Ge2Si(100) slab (space group I-4m2), 4.0 Å layer with hydrogen surface passivation; PET-MAD-S 1.6 (machine-learned potential); surface formation energy with respect to the bulk and H2 molecules: 0.349 J/m^2
TaNb2MoAl12 (space group Pmmm), Ge substituting for Al (site 6 of 6), 4.17% Ge; revTPSS; D(E) averaged from about 0.4 eV below to about 0.4 eV above E_F: 0.328 states/eV per atom
InAl3O6 (space group R3), neutral V_Al defect (site 1 of 3), 40-atom host supercell; rVV10; total magnetic moment per cell: 2.999 μ_B; largest on-site spin moment: 0.348 μ_B
In4AlGaSb6 (space group Pm); MACE-MPA-0 (machine-learned potential); enthalpy of formation: -0.13 eV atom⁻¹
B3P2N (space group Cmc2_1); r²SCAN+D4; CBM effective mass: 0.36 mₑ
ZrTiN2Cl2 (space group Pmm2), sheet, 2 layers; PBE+D3(BJ); cleaving energy: 0.27 J/m^2
InGaAsSb (space group R3m), (11-20) surface, 6.6 Å film; DFT (PBE); electron affinity (EA): 4.56 eV
CdCl2 (space group R-3m), ultrathin sheet, 2-layer-thick film; hybrid DFT (HSE06); calculated E_gap: 4.97 eV [experiment: bulk CdCl2 (R-3m): band gap = 6.4 eV (single crystal, near-normal-incidence reflectance)]
HfTaN2 (space group P-6m2), neutral Hf_Ta defect, 36-atom host supercell; DFT (PBE); D(E) averaged from about 0.4 eV below to about 0.4 eV above E_F: 0.340 states/eV per atom
HfTaSi2(11-20) slab (space group R-3m), 5.5-Å-thick slab; DFT (PBEsol); avg. NN distance r_NN: 2.516 Å; slab thickness between the outermost nuclei: 4.055 Å; minimum distance between any two atoms: 2.435 Å
Sr2TiNbO6 (space group P4/mmm); rSCAN; calculated E_gap: 0.00 eV
PdNi3 (space group Pmmm), (110) surface, 6.2 Å film; MEAM (force field); surface energy: 1.50 J/m^2
Al2B2P3N (space group P-6m2); DFT-LDA (remark: doubtful: it includes the strain energy of another functional's geometry); enthalpy of formation: 0.24 eV atom⁻¹
SiGe7 (space group P-43m); DFT (PBEsol); max. Γ phonon freq. (computed cell): 379.4 cm^-1; mixing energy relative to Ge and Si in the Fd-3m structure: 8.157 meV/atom
KLaTi2O6 (space group P4/mmm), neutral La vacancy, 40-atom cell; DFT-LDA (remark: doubtful: the moment doesn't fit the electron count, so bands are partly filled on this k-mesh); total magnetic moment per cell: 1.37 μ_B; largest on-site spin moment: 0.085 μ_B
Ta2As3P (space group Cm); DFT (r2SCAN) (remark: doubtful: it includes the strain energy of another functional's geometry); enthalpy of formation: -0.57 eV atom⁻¹
PtCu3Al6 (space group P3m1), neutral V_Cu defect (site 2 of 3), 30-atom supercell, elemental reference states; DFT (r2SCAN); defect formation enthalpy ΔH_f: 0.51 eV
BN (space group P-6m2), neutral N_i defect, 36-atom host supercell; optB88-vdW; total magnetic moment per cell: 1 μ_B; largest on-site spin moment: 0.137 μ_B
B2 PdCu(110) slab (space group Pm-3m), 6.3-Å-thick slab; DFT (PBEsol); avg. NN distance r_NN: 2.546 Å; slab thickness between the outermost nuclei: 4.153 Å; minimum distance between any two atoms: 2.541 Å
CoNiSi4 (space group R-3m), (11-20) surface, 7.5 Å film; DFT (PBEsol); E_vac − E_F: 5.04 eV
CsSrCl3(110) slab (space group Cmcm), 16.5-Å-thick slab; PBE+D3; electron affinity (EA): 1.42 eV
ilmenite NaSbO3 (space group R-3); DFT-LDA; calculated minimum direct band gap: 2.899 eV [experiment: band gap = 3.6 eV (ilmenite)]
MgAg3 (space group I4/mmm), (100) surface, 6.1 Å film; DFT (PBEsol); surface energy: 1.12 J/m^2
MoRuSi(110) slab (space group F-43m), 10.2-Å-thick slab; DFT (r2SCAN); surface energy: 2.63 J/m^2
Ag3CuI4 (space group P-43m), neutral O_i defect, 32-atom supercell, elemental reference states; DFT (PBE); defect formation enthalpy ΔH_f: 0.85 eV
AlBN2 (space group P3m1), (11-20) surface, 5.7 Å film; TPSS; calculated E_gap: 2.57 eV
GaAl5Sb6 (space group Pm); DFT (PBEsol); average nearest-neighbor distance around Sb (CN = 4): 2.667 Å
K2Ge2CS(11-20) slab (space group P3m1), 3.5-Å-thick slab; PBE+D3(BJ) (remark: doubtful: it includes the strain energy of another functional's geometry); surface energy: 0.24 J/m^2
CoCrCl6, ultrathin sheet; DFT (PBEsol); unit cell dimension a: 5.797 Å; avg. NN distance r_NN: 2.236 Å; thickness d from the bottommost to the topmost atom: 2.568 Å; average nearest-neighbor distance around Co (CN = 6): 2.226 Å
B4 MgSe(11-20) slab, 10.6-Å-thick slab; PBE+D3(BJ) (remark: doubtful: it includes the strain energy of another functional's geometry); surface energy: 0.60 J/m^2
CoI2 (space group P-3m1); PET-OMat-S (machine-learned potential) (remark: doubtful: it includes the strain energy of another functional's geometry); enthalpy of formation: -0.14 eV atom⁻¹ [experiment: formation enthalpy = -86 kJ/mol (298 K)]
rutile SnO2, N_O defect, (001)-oriented, in-plane biaxial strain of +2%, 1 of 16 sites doped; DFT (PBEsol); unit cell dimension a: 4.857 Å; c: 3.194 Å; mean dopant–neighbour distance over the 3 closest atoms: 2.118 Å; lattice volume change on a per-atom basis: 0.475 %